At the SevenNet-l3i5 (machine-learned potential) level, ordered Ga0.5Al0.5As0.5P0.25Sb0.25 (space group No. 3) shows an average volume per atom of 24.5 A^3/atom. At the HSE06 level, MoRu5Si4 (space group No. 123) shows an average volume per atom of 12.6 A^3/atom. According to AM05, zinc-blende boron nitride (+3.6% uniaxial strain along [001], other dimensions held) (remark: without LO-TO splitting) has a top zone-centre optical mode of 1013 cm⁻¹. As measured, unstrained BN (zinc blende (cubic), F-43m) has a highest zone-centre phonon of 1056 cm⁻¹ (Raman scattering). According to PBEsol, ordered Mg0.6Zn0.4O (space group No. 139) (+5.4% shear strain between [001] and [100]) has a lowest optical phonon frequency at Γ (imaginary shown as negative) of 116.0 cm⁻¹, a mean phonon thermal conductivity κ_ph at a temperature of 300 K of 11.39 W/mK, a κ_L perpendicular to c at 300 K of 12.49 W/mK and a directionally averaged lattice thermal conductivity at 300 K without isotope scattering of 11.61 W/mK. According to r²SCAN+D3(BJ), tetragonal BaO2 (space group I4/mmm) has a ⟨ε_∞⟩ of 3.357, a long-wavelength refractive index n_∞ averaged over polarisation directions of 1.832 and a birefringence n_∥ − n_⊥ relative to the optic axis of 0.069. In the lab, it shows a refractive index of 1.85 (at 589 nm, greatest principal value). At the r²SCAN+SOC level, ordered CuGaSe0.5Te1.5 (space group No. 5) shows an enthalpy of formation of -0.38 eV/atom. According to MACE-MPA-0 (machine-learned potential), MnW5Si2 (space group No. 115) has a shear sound speed (polycrystalline) of 2.862 km/s and an elastic Debye temperature θ_D of 390.3 K. At the vdW-DF3-opt2 level, Hf4Ga3Si5 (space group No. 8) shows an average volume per atom of 16.7 A^3/atom. According to PET-OMat-S (machine-learned potential), Ti2NbN3 (space group Immm) has a lowest optical phonon frequency at Γ (imaginary shown as negative) of 91.95 cm⁻¹. At the MACE-MPA-0 (machine-learned potential) level, Sr2CdO3 (space group No. 71) (remark: without LO-TO splitting) shows a top zone-centre optical mode of 379 cm⁻¹. According to r²SCAN, CsLiSe (space group No. 129) has an average volume per atom of 29.1 A^3/atom. According to r²SCAN, Sr2Al4Te5Se3 (space group P1) has an average volume per atom of 31.4 A^3/atom. According to AM05, HfTi2V6Mn3 (space group No. 71) (remark: doubtful: it includes the strain energy of another functional's geometry) has an enthalpy of formation of -0.12 eV/atom. At the HSE06 level, Au3Ge (space group No. 221) (remark: doubtful) shows a mean Fermi speed of 10.55 10⁵ m/s. At the HSE06 level, Cd2Mg2SeTe3 (space group R3m) shows a computed minimum vertical band gap of 1.924 eV and a reciprocal of the direction-averaged inverse hole effective mass of 0.341 m_0. At the r²SCAN level, Sr4GeS5 (space group I4) shows a reciprocal of the direction-averaged inverse hole effective mass of 1.806 m_0. At the HISS level, WRuNi2 (space group I4/mmm) shows an average volume per atom of 12.2 A^3/atom. At the r²SCAN level, LiTlCl2 (space group No. 63) (+1.5% biaxial strain in the (010) plane) shows an average volume per atom of 26.1 A^3/atom. At the PET-OMAD-S (machine-learned potential) level, Zr3MoSi2Ge2 (space group No. 25) (remark: without LO-TO splitting) shows a top zone-centre optical mode of 376 cm⁻¹. At the r²SCAN-L level, Y2AgSn (space group No. 225) shows an average volume per atom of 25.1 A^3/atom. According to MACE-MPA-0 (machine-learned potential), RuPtAl2 (space group No. 123) has a maximum zone-centre vibrational frequency of the computational cell of 314.7 cm⁻¹. According to r²SCAN+SOC, Cd5MgSSe5 (space group No. 146) (remark: doubtful: it includes the strain energy of another functional's geometry) has an enthalpy of formation of -0.89 eV/atom. At the r²SCAN level, HfSeH2 (space group No. 31) (-1% uniaxial strain along [100]) (remark: without LO-TO splitting) shows a top zone-centre optical mode of 1465 cm⁻¹. At the r²SCAN level, In2GeS (space group No. 166) (remark: without LO-TO splitting) shows a top zone-centre optical mode of 175 cm⁻¹. At the r²SCAN level, Mg2TaN3 (space group C2/m) shows a mean bond length at the Ta site for 6-fold coordination of 2.105 Å. According to LDA+SOC, Zr2In (space group I4/mmm) has a near-Fermi-level density of states (DOS, window half-width ≈ 0.2 eV) of 1.031 states/eV per atom and a mean Fermi speed of 3.319 10⁵ m/s. At the PET-OMat-S+D3(BJ) (machine-learned potential) level, K2AuCuSe2 (space group C2/m) shows an enthalpy of formation of -0.65 eV/atom. At the r²SCAN+D3(BJ) level, ZrPtSe2Te2 (space group No. 156) (+1.5% uniaxial strain along [11-20]) shows a unit-cell parameter a of 3.872 Å, a unit-cell parameter c of 11.85 Å, a volumetric mass density of 7.482 g cm⁻³, an average nearest-neighbor distance of 2.675 Å, a shortest center-to-vertex distance in the Se coordination polyhedron of 2.569 Å and a distance from selenium to the furthest atom in its first coordination sphere of 2.701 Å. At the LAK level, LaScSi (space group No. 129) shows an enthalpy of formation of -0.63 eV/atom. According to SevenNet-l3i5 (machine-learned potential), Al3InAsBi3 (space group No. 25) has an enthalpy of formation of -0.02 eV/atom. According to PBEsol, La2Pt2Mg (space group No. 71) has an elastic Debye temperature θ_D of 201.3 K. At the HSE06 level, AuPbAs (space group No. 160) shows a computed minimum vertical band gap of 0.831 eV and a reciprocal of the direction-averaged inverse hole effective mass of 0.201 m_0.